monoclinic CsI2 (C2/m); HSE06; lowest zone-centre optic mode frequency (negative when imaginary): 11.52 cm⁻¹
trigonal Ca122 (P-3m1); HSE06 (remark: not the ground state; doubtful); lowest zone-centre optic mode frequency (negative when imaginary): -324.0 cm⁻¹
rock-salt GaTe (Fm-3m), +0.75% biaxial strain in the (001) plane; optPBE-vdW; lowest zone-centre optic mode frequency (negative when imaginary): 53.83 cm⁻¹
wurtzite CdTe (P63mc), at 4 GPa; PET-OMAD-S (machine-learned potential); lowest zone-centre optic mode frequency (negative when imaginary): 15.77 cm⁻¹; average lattice thermal conductivity at 300 K: 1.728 W/(m·K); 300 K lattice thermal conductivity (LTC) transverse to the c axis: 1.588 W/(m·K); c-axis lattice thermal conductivity at 300 K: 2.008 W/(m·K); average lattice thermal conductivity of the isotopically pure crystal at 300 K: 1.738 W/(m·K); vs measured: CdTe (F-43m) at ambient pressure: thermal conductivity 5.28 W/(m K) (295 K, photopyroelectric diffusivity and effusivity), thermal conductivity 0.06 W/(cm K) (300 K)
Au2CuZn (P4/mmm); r2SCAN; lowest zone-centre optic mode frequency (negative when imaginary): 67.69 cm⁻¹
orthorhombic PtNi3Al4 (Cmmm); SevenNet-l3i5 (machine-learned potential) (remark: doubtful: it relaxed to a cell whose proportions differ from the given one's by over 8%); lowest zone-centre optic mode frequency (negative when imaginary): 72.28 cm⁻¹
YAuInAl4 (P4/mmm); SevenNet-l3i5 (machine-learned potential); lowest zone-centre optic mode frequency (negative when imaginary): 29.03 cm⁻¹
cubic Zr3TaC (Pm-3m); SevenNet-l3i5 (machine-learned potential); lowest zone-centre optic mode frequency (negative when imaginary): 70.12 cm⁻¹
orthorhombic Hg6SeTe5 (Pmm2); PBEsol (remark: metallic, and in good metals electrons carry most of the heat; the lattice part leaves out scattering by electrons, so may be too high); lowest zone-centre optic mode frequency (negative when imaginary): 17.48 cm⁻¹; average lattice thermal conductivity at 300 K: 1.229 W/(m·K); average lattice thermal conductivity of the isotopically pure crystal at 300 K: 1.231 W/(m·K)
tetragonal Ti2ZrVGe2 (P-4m2), -1% biaxial strain in the (001) plane; HSEsol; lowest zone-centre optic mode frequency (negative when imaginary): 119.7 cm⁻¹
BiCuO4 (Cmmm); PBEsol; lowest zone-centre optic mode frequency (negative when imaginary): 112.0 cm⁻¹
tetragonal tetrapalladium sulfide (P-421c), +3.6% uniaxial strain along [100]; PBEsol; lowest zone-centre optic mode frequency (negative when imaginary): 59.96 cm⁻¹